{"formula": "Al4PAsSb2", "sg": "R3m", "xc": "DFT (PBEsol)", "frequency of the lowest Γ-point optical mode (negative values denote imaginary frequencies) [cm^-1]": 41.87}
{"formula": "B₄CO₄", "sg": "I4̄", "xc": "LC-ωPBE", "theoretical band-gap energy [eV]": 12.61}
{"formula": "Ag₂GeSe₂Te", "sg": "Cmc2₁", "xc": "DFT (PBEsol)", "bulk modulus K [GPa]": 52}
{"formula": "Ba₃TiSn₂O₉", "sg": "P3̄m1", "xc": "DFT (PBEsol)", "bulk modulus K [GPa]": 161}
{"formula": "BaSrTeBr2", "sg": "P2/m", "xc": "GLLB-SC", "hole effective mass (harmonic mean over directions) [mₑ]": 0.956}
{"formula": "Zr₄S₃Se₂Te₃", "sg": "P3m1", "xc": "r²SCAN+rVV10", "crystallographic density Dx [g/cm^3]": 5.242, "nearest-neighbor distance averaged over all atoms [angstrom]": 2.728, "lattice parameter a [angstrom]": 3.723, "c [angstrom]": 26.44, "Zr-site bond length averaged over the 6 nearest neighbours [angstrom]": 2.745}
{"formula": "ScAgIn", "sg": "Amm2", "xc": "DFT (PBEsol)", "bulk modulus K [GPa]": 85}
{"formula": "SrH₄O₂BrCl", "sg": "Cm", "xc": "DFT (r2SCAN)", "frequency of the lowest Γ-point optical mode (negative values denote imaginary frequencies) [cm^-1]": 26.33}
{"formula": "Zr₄PtZn", "sg": "Cmmm", "xc": "hybrid DFT (HSE06)", "elastic Debye temperature θD [K]": 286.9}
{"formula": "ScTiAl₄", "sg": "F4̄3m", "case": "on the lattice of ScHfAl4", "xc": "LAK", "DOS within ~0.2 eV of EF [states/eV per atom]": 0.451}
{"formula": "ordered Mg₀.₄Zn₀.₆O", "sg": "I4̄m2", "case": "at 3 GPa", "xc": "rigid-ion Morse (force field)", "V/N [Å³/atom]": 11.6}
{"formula": "Ag₄CuAu₃Bi₄", "sg": "I4̄2m", "xc": "HISS", "theoretical band-gap energy [eV]": 0.00}
{"formula": "CdPdAu₆", "sg": "I4/mmm", "case": "at 4 GPa", "xc": "PET-OMat-S (machine-learned potential)", "frequency of the lowest Γ-point optical mode (negative values denote imaginary frequencies) [cm^-1]": 52.65}
{"formula": "Ti₂Zr₄B₃C", "sg": "C2", "xc": "PET-OMAD-S (machine-learned potential)", "remark": "without LO-TO splitting", "highest Γ-point phonon frequency [cm^-1]": 571}
{"formula": "Ba₂BiTaO₆", "sg": "R3̄", "measured": "Ba2BiTaO6 (R-3): band gap 3.2 eV (film, 40 nm, optical absorption)", "xc": "HISS", "remark": "doubtful: the cells may differ in a second way, such as a distortion that only some of them made, so their differences needn't come from the stated change", "theoretical band-gap energy [eV]": 4.14}
{"formula": "Na₂LiRhH₆", "sg": "Fm3̄m", "xc": "r²SCAN+D3(BJ)-ATM", "low-frequency dielectric constant": 9.7}
{"formula": "FrPtCl₆", "sg": "R3̄m", "xc": "DFT (PBEsol)", "single-crystal elastic constant C33 [GPa]": 27.98, "single-crystal elastic constant C44 [GPa]": 2.40, "highest Γ-point phonon frequency of the simulation cell [cm^-1]": 344.5, "Poisson's ratio (Hill)": 0.399, "polycrystalline longitudinal sound velocity [km s⁻¹]": 1.904, "aggregate shear-wave velocity VS [km s⁻¹]": 0.781}
{"formula": "Al₂STe₂", "sg": "Imm2", "xc": "DFT (r2SCAN)", "V/N [Å³/atom]": 29.7}
{"formula": "CoAg₅", "sg": "Cmmm", "xc": "PET-OMat-S (machine-learned potential)", "remark": "not the ground state; without LO-TO splitting", "highest Γ-point phonon frequency [cm^-1]": 174}
{"formula": "silver gallium telluride", "sg": "R3̄m", "measured": "AgGaTe2 (I-42d): formation enthalpy -140.2 kJ/mol", "xc": "DFT (PBEsol)", "ΔHf [eV per atom]": -0.13}
{"formula": "Fe₃Ir₄Ga", "sg": "P4/mmm", "xc": "DFT (r2SCAN)", "DOS within ~0.2 eV of EF [states/eV per atom]": 0.488, "spin polarization around the Fermi energy [%]": -69.24, "largest local magnetic moment (spin contribution) [μ_B]": 3.416}
{"formula": "RuAsTe", "sg": "P21/c", "xc": "hybrid DFT (HSE06)", "V/N [Å³/atom]": 19.5}
{"formula": "lithium zinc arsenide", "sg": "F4̄3m", "case": "on the lattice of LiZnP", "measured": "unstrained LiZnAs (F-43m): band gap 1.51 eV", "xc": "PBEsol0", "theoretical band-gap energy [eV]": 2.06}
{"formula": "MnRe₃Ga₄Si₄", "sg": "I4mm", "xc": "GAM", "remark": "without LO-TO splitting", "highest Γ-point phonon frequency [cm^-1]": 497}